Computed values

Calculations on orthorhombic CaSbNO₂ in Ima2, orthorhombic with revPBE0 yield a theoretical lowest direct bandgap of 2.699 eV. Calculations on orthorhombic Au₂MgSiS₄ in Pmn2₁, orthorhombic with PBEsol yield an ε(0) of 12.2. With r2SCAN, we obtain for Z-phase TaCrN in P4/nmm (+0.5% biaxial strain in the (100) plane) an atomic volume of 11.1 A^3/atom. With rev-vdW-DF2, we obtain for triclinic PdGe₂TeS₄Se in P1, triclinic a theoretical E_gap of 0.33 eV. Calculations on tetragonal P₂O₂Te in I4/mmm, tetragonal with HSE06 (remark: without LO-TO splitting) yield a highest-frequency Γ mode without LO–TO splitting of 448 cm⁻¹. With HSE06, we obtain for tetragonal Au₅In in P4/mmm, tetragonal an average DOS within approximately ±0.2 eV of the Fermi level of 0.246 states/eV per atom. With PBEsol, we obtain for rhombohedral CsAuF₆ in R-3m, rhombohedral ((0001) plane strained biaxially by +1%) an atomic volume of 19.1 A^3/atom. Calculations on rhombohedral Mg₂BiSbO₆ in R-3, rhombohedral with DSH yield a theoretical E_gap of 4.86 eV. With PET-OMat-S (machine-learned potential), we obtain for orthorhombic VFeRhPt in Pmmm, orthorhombic (+0.5% strain applied along the [001] axis) (remark: without LO-TO splitting) a highest-frequency Γ mode without LO–TO splitting of 223 cm⁻¹. Calculations on B2 CoFe ((110) plane strained biaxially by -1.2%) with PBEsol yield a magnetic moment per atom of 2.24 μ_B/atom. In the lab, unstrained CoFe (Pm-3m) shows a saturation moment per atom of 2.4 μB (nearly complete atomic order). With WC, we obtain for orthorhombic Nb₄AgPd in Cmmm, orthorhombic (remark: doubtful: it includes the strain energy of another functional's geometry) a mixing energy relative to Nb₂Pd and Nb₂Ag in the Fmmm structure of -2.946 meV per atom. Calculations on rhombohedral CuGaS₂ in R-3m, rhombohedral with WC (remark: doubtful: it includes the strain energy of another functional's geometry) yield a formation enthalpy of -0.38 eV/atom. With r2SCAN, we obtain for hexagonal Au₃Ag₂In in P-6m2, hexagonal a lowest zone-center optical phonon frequency (negative if imaginary) of 29.59 cm⁻¹. Calculations on monoclinic Ga₂Al₂P₃Sb in Cm, monoclinic with HSE06 yield a formation enthalpy of -0.48 eV/atom. Calculations on A-type Y₂O₃ (+2.4% equibiaxial strain in (0001), other strain components zero) with r2SCAN (remark: without LO-TO splitting) yield a highest-frequency Γ mode without LO–TO splitting of 467 cm⁻¹. Experiment gives unstrained Y2O3 (Ia-3) a highest zone-centre phonon of 592 cm⁻¹ (powder, Raman). Calculations on cubic CsAsN₂ in Fd-3m, cubic with PET-OMat-S (machine-learned potential) yield a formation enthalpy of 0.31 eV/atom. With MACE-MPA-0 (machine-learned potential), we obtain for tetragonal LaPdZn₂Si in I4mm, tetragonal an elastic tensor component C44 of 38.13 GPa, a Poisson's ratio from the Hill-averaged bulk and shear moduli of 0.333, a longitudinal wave velocity of the polycrystalline aggregate of 4.119 km s⁻¹, a transverse elastic wave velocity in the polycrystal of 2.060 km s⁻¹ and an elastic Debye temperature θ_D of 257.0 K. With r2SCAN+rVV10+SOC, we obtain for rhombohedral Y₃InS₆ in R3, rhombohedral an atomic volume of 24.4 A^3/atom. Calculations on MgLaNi4 in F-43m with r2SCAN+rVV10 yield a theoretical E_gap of 0.00 eV. When it is measured, the band gap is 0 eV (a metal, no gap). With PBEsol, we obtain for full-Heusler YPd₂Sn (under 7.5 GPa pressure) an average DOS within approximately ±0.2 eV of the Fermi level of 0.501 states/eV per atom, an average band velocity magnitude at E_F of 5.018 10⁵ m/s, a direction-averaged Drude plasma frequency of 4.327 eV and a ⟨ρλ⟩ (orientational average) of 14.53 10⁻¹⁶ Ω m². Calculations on cubic RhAsSe in P2₁3, cubic with MS-B86bl yield a theoretical lowest direct bandgap of 1.464 eV. With LAK, we obtain for Ga2SbTe4 in I4/m an average DOS within approximately ±0.4 eV of the Fermi level of 0.503 states/eV per atom. Calculations on CdIn2PbO6 in R3 with SCAN+rVV10 yield a formation enthalpy of -1.51 eV/atom. Calculations on La2P in I41/amd with PBEsol yield an average DOS within approximately ±0.2 eV of the Fermi level of 1.237 states/eV per atom, a Voigt–Reuss–Hill shear modulus of 23.75 GPa, a modulus of elasticity (Hill average) of 60.27 GPa, an elastic tensor component C11 of 141.4 GPa, an elastic tensor component C12 of 11.31 GPa and an elastic tensor component C13 of 13.27 GPa. With PBEsol, we obtain for orthorhombic HfMoTi₂N₄ in Pmm2, orthorhombic a formation enthalpy of -1.49 eV/atom. Calculations on monoclinic In₃AlN₂As₂ in Cm, monoclinic (in the Ga₃AlN₂As₂ lattice) with PET-OMat-S (machine-learned potential) (remark: without LO-TO splitting) yield a highest-frequency Γ mode without LO–TO splitting of 666 cm⁻¹. Calculations on Sc4InAl in Amm2 with LAK yield an average DOS within approximately ±0.4 eV of the Fermi level of 1.027 states/eV per atom. Calculations on monoclinic Sr₂SnF₈ in C2/m, monoclinic with PBEsol (remark: without LO-TO splitting) yield a highest-frequency Γ mode without LO–TO splitting of 595 cm⁻¹. With HSE06, we obtain for orthorhombic ordered CdSe₀.₅Te₀.₅ in Pmn2₁, orthorhombic a theoretical E_gap of 1.28 eV. With PBEsol, we obtain for orthorhombic Sc₂Cd in Cmcm, orthorhombic an average DOS within approximately ±0.2 eV of the Fermi level of 1.198 states/eV per atom, a Voigt–Reuss–Hill shear modulus of 31.07 GPa, a modulus of elasticity (Hill average) of 80.58 GPa, a Poisson's ratio from the Hill-averaged bulk and shear moduli of 0.297, a longitudinal wave velocity of the polycrystalline aggregate of 4.587 km s⁻¹ and a transverse elastic wave velocity in the polycrystal of 2.466 km s⁻¹. Calculations on tetragonal Ba₂ScAsS₅O in I4mm, tetragonal with r2SCAN yield an atomic volume of 21.8 A^3/atom. Calculations on orthorhombic W₂IrNi in Pmmm, orthorhombic (in the W₂IrPt lattice) with TM yield an average DOS within approximately ±0.2 eV of the Fermi level of 0.788 states/eV per atom and an average band velocity magnitude at E_F of 3.463 10⁵ m/s.